Simulation summary

crystal & space group & system & method & remark & atomic volume [A^3/atom] & measured \\
\hline
AgCu$_7$O$_4$ (silver copper oxide) & No. 166 & uniaxially strained by -4.5% along [1-100] & PET-OMat-S+D3(BJ) (machine-learned potential) & - & 13.2 & - \\
Mo$_4$SSe$_5$Te$_2$ & No. 156 & +0.8% biaxial strain parallel to (0001) & PBE+D3(BJ) & - & 20.6 & - \\
Pd$_5$B (palladium boride) & No. 139 & uniaxially strained by +2.4% along [110] & PET-OMAD-S (machine-learned potential) & - & 13.8 & - \\
WS$_3$ (tungsten sulfide) & No. 221 & - & PET-OMAD-S (machine-learned potential) & - & 25.0 & - \\
spinel CoNi2S4 & Fd-3m & at 8 GPa & PET-OMat-S (machine-learned potential) & - & 13.9 & - \\
In$_2$GaAlSb$_4$ (indium gallium aluminum antimonide) & No. 6 & -0.8% biaxial strain parallel to (100) & PBEsol & - & 31.4 & - \\
BiFeO3 & R3c & -0.5% biaxial strain in the (0001) plane & PBE & not the ground state; doubtful & 12.4 & unstrained BiFeO3 (R3c): volume = 12.36 Å³/atom (296 K, diffraction) \\
Pt-Ag-Cu compound PtAgCu$_2$ & No. 166 & - & EAM (force field) & - & 13.9 & - \\
Pt-Cu compound PtCu$_6$ & No. 166 & -1% biaxial strain parallel to (0001) & GFN1-xTB (tight binding) & - & 14.4 & - \\
alpha-AlLiO$_2$ & - & - & r2SCAN+D4 & - & 7.9 & AlLiO2 (P41212): volume = 10.52 Å³/atom (diffraction) \\
MgZnSn2O6 & R3 & +2.4% biaxial strain in the (0001) plane & SevenNet-0 (machine-learned potential) & - & 12.1 & - \\
TaNb$_5$P$_6$ (tantalum niobium phosphide) & No. 25 & - & PBEsol & - & 15.6 & - \\
HfTa$_2$N$_3$ (hafnium tantalum nitride) & No. 164 & - & MACE-MPA-0 (machine-learned potential) & - & 11.2 & - \\
Al$_2$InPAs$_2$ & No. 119 & external pressure of 2 GPa & GFN1-xTB (tight binding) & - & 22.6 & - \\
InGaAlP$_3$ (indium gallium aluminum phosphide) & No. 156 & - & PBE & - & 22.6 & - \\
Cu$_2$CdSnO$_4$ (copper cadmium tin oxide) & No. 164 & uniaxially strained by -2% along [1-100] & PBEsol & - & 14.3 & - \\
FeCdSi2 & Pmn21 & at 6 GPa & PET-OMat-S (machine-learned potential) & - & 15.8 & - \\
GeAl$_2$O$_4$ & No. 227 & - & MACE-MPA-0 (machine-learned potential) & - & 11.2 & - \\
MgZnSe$_2$ (magnesium zinc selenide) & No. 8 & uniaxially strained by -2.4% along [001] & PBEsol & - & 24.1 & - \\
CuAu-ordered GaInSb$_2$ & No. 115 & - & revPBE & - & 34.0 & - \\
3R-WS2 & R3m & at 0.5 GPa & optB88-vdW & - & 18.2 & WS2 (R3m) at ambient pressure: volume = 17.74 Å³/atom (diffraction) \\
BiPb$_2$TaO$_6$ (bismuth lead tantalum oxide) & No. 12 & - & PET-OMat-S (machine-learned potential) & - & 15.4 & - \\
Ag2InGaTe4 & Ama2 & - & PBE & - & 33.6 & - \\
Hf$_3$NbN$_4$ (hafnium niobium nitride) & No. 166 & - & PET-OMAD-S (machine-learned potential) & - & 11.2 & - \\